Simulation summary

Crystal & Symmetry & System & observed & Theory & Result \\
\hline
cubic perovskite cesium germanium iodide & - & - & CsGeI3 (R3m): band gap 1.63 eV & GW (G0W0@PBE) & calculated min. direct gap 0.776 eV \\
In3Cu5O4 & Cm & at 1.5 GPa & - & DFT (r2SCAN) & mean atomic volume 15.5 Å^3/atom \\